Computed values

DFT (PBEsol) gives As₃AuBa₃Pt₂ (R32, #155) a density of electronic states g(E) within roughly 0.4 eV on either side of the Fermi level of 0.457 states/eV per atom, a Voigt–Reuss–Hill shear modulus of 29.79 GPa, an E_VRH of 78.17 GPa, a maximum zone-centre phonon frequency ω_max of the modelled cell of 213.8 cm^-1, a ν_H of 0.312 and a longitudinal wave velocity of the polycrystalline aggregate of 3.523 km/s.
Experimentally, YH2 (Fm-3m) has a plasma energy of 4.45 eV (film, ellipsometry). DFT (PBEsol) predicts that delta-YH2 (Fm-3m) has a density of electronic states g(E) within roughly 0.4 eV on either side of the Fermi level of 0.227 states/eV per atom, a direction-averaged Drude plasma frequency of 4.640 eV and an orientationally averaged ρλ figure of merit of 14.80 10⁻¹⁶ Ω m².
r²SCAN+rVV10 predicts that PtV₂ (Fmmm, #69) has a mean atomic volume of 13.8 Å3/atom.
DFT (PBEsol) gives AgAl₃ (C2/c, #15) a calculated bandgap energy of 0.00 eV.
r²SCAN+rVV10 gives N₄TiY₃ (Cmmm, #65) a calculated bandgap energy of 0.00 eV.
DFT (PBEsol) predicts that perovskite potassium zinc fluoride ((001) biaxial strain, ε = -1.5%) has a wavenumber of the lowest-lying optical phonon at the Brillouin zone centre (negative if imaginary) of 123.8 cm^-1.
DFT (r2SCAN) gives InO₃Sc (P6₃/mmc, #194) a calculated bandgap energy of 2.58 eV.
r²SCAN+D3(BJ)-ATM gives Ga₄MgO₇ (C2/c, #15) (remark: doubtful: it includes the strain energy of another functional's geometry) an E_f of -2.24 eV per atom.
DFT (PBEsol) gives zircon-type ScVO4 (I41/amd) (at 2 GPa) a wavenumber of the lowest-lying optical phonon at the Brillouin zone centre (negative if imaginary) of 89.03 cm^-1.
DFT (PBEsol) gives CdCoPt₄ (P4/mmm, #123) a density of electronic states g(E) within roughly 0.4 eV on either side of the Fermi level of 0.864 states/eV per atom, a spin polarisation in the vicinity of the Fermi level of -25.59 %, a maximum zone-centre phonon frequency ω_max of the modelled cell of 246.1 cm^-1 and a maximum local spin moment of 1.999 μB.
DFT (PBEsol) predicts that Pt₇Ru (Fm3̄m, #225) has a mean atomic volume of 14.8 Å3/atom.
SCAN0 predicts that YGaSe3 (R3m) has a calculated direct band gap of 2.020 eV.
hybrid DFT (HSE06) gives AsKLiNaS₄ (I4̄, #82) an E_f of -0.94 eV per atom.
optB88-vdW predicts that Ca₄FeN₂NiPt₂ (I4/mmm, #139) has a density of electronic states g(E) within roughly 0.2 eV on either side of the Fermi level of 0.344 states/eV per atom, a spin polarisation in the vicinity of the Fermi level of -2.75 % and a maximum local spin moment of 1.709 μB.
DFT (r2SCAN) predicts that MgSeTeZn (R3m, #160) ((0001) biaxial strain, ε = +0.8%) has a lattice constant a of 4.309 Å, a unit-cell parameter c of 20.78 Å, a density of 4.415 g/cm3, an average nearest-neighbor distance of 2.546 Å, a minimum first-shell distance around Mg of 2.596 Å and a maximum first-shell Mg–neighbour separation r_max of 2.813 Å.
hybrid DFT (HSE06) gives InNiSn (F-43m) (remark: without LO-TO splitting) a maximum zone-center phonon frequency (no LO-TO splitting) of 179 cm^-1.
hybrid DFT (HSE06) gives C₂F₄InLu₃ (Cm, #8) a calculated direct band gap of 2.322 eV.
DFT (PBEsol) gives InGa5As3Sb3 (P3m1) an E_f of -0.17 eV per atom.
DFT (r2SCAN) gives AsGa₃InPSb₂ (Pmm2, #25) (uniaxial [001] strain of -1%) (remark: without LO-TO splitting) a maximum zone-center phonon frequency (no LO-TO splitting) of 310 cm^-1.
PET-OMat-S (machine-learned potential) gives AuBi₃Co (P2₁/m, #11) a Voigt–Reuss–Hill shear modulus of 13.46 GPa, an E_VRH of 36.76 GPa, a ν_H of 0.366, a longitudinal wave velocity of the polycrystalline aggregate of 2.346 km/s, a transverse wave speed c_T in a polycrystalline solid of 1.079 km/s and a θ_D^el of 123.2 K.
DFT (r2SCAN) gives HfIn₃Ti₆V₂ (Cmmm, #65) (remark: without LO-TO splitting) a maximum zone-center phonon frequency (no LO-TO splitting) of 262 cm^-1.
hybrid DFT (HSE06) predicts that PbCl3 (Fm-3m) has an E_f of -0.80 eV per atom.
PET-MAD-S 1.6 (machine-learned potential) gives Cu₂Sr (I4₁/amd, #141) a bulk modulus B of 55 GPa.
PET-OMAD-S (machine-learned potential) predicts that Au₂Pt₃Rh₃Zn₄ (I4/mmm, #139) has a bulk modulus B of 196 GPa.
hybrid DFT (HSE06) gives tricopper silicide (Cu₃Si) (Cmmm, #65) a calculated bandgap energy of 0.00 eV.
rSCAN gives AlFSe (C2/m, #12) (remark: doubtful: it includes the strain energy of another functional's geometry) an E_f of -2.12 eV per atom.
hybrid DFT (HSE06) predicts that SnSi6C (P3m1) (at 15 GPa) has a wavenumber of the lowest-lying optical phonon at the Brillouin zone centre (negative if imaginary) of -28.02 cm^-1.
BEEF-vdW gives zinc diphosphide (ZnP₂) (P6₃/mmc, #194) (fixed HgP₂ cell) (remark: doubtful: it relaxed to a cell whose proportions differ from the given one's by over 8%) a density of electronic states g(E) within roughly 0.2 eV on either side of the Fermi level of 0.050 states/eV per atom.
DFT (PBEsol) predicts that AuSn₃Sr (I4mm, #107) (remark: without LO-TO splitting) has a maximum zone-center phonon frequency (no LO-TO splitting) of 174 cm^-1.
PBEsol+SOC gives CaCuFTe (P4/nmm, #129) ((001) biaxial strain, ε = -1.5%) a mean atomic volume of 18.0 Å3/atom.
DFT (PBEsol) gives sodium peroxide (NaO) (P6̄m2, #187) a maximum zone-centre phonon frequency ω_max of the modelled cell of 779.6 cm^-1.
HSE06+BSE predicts that BeSiN2 (I-42d) has a ground-state direct-exciton binding energy of 0.389 eV and a real part of the complex refractive index at 589 nm with excitonic effects of 2.091.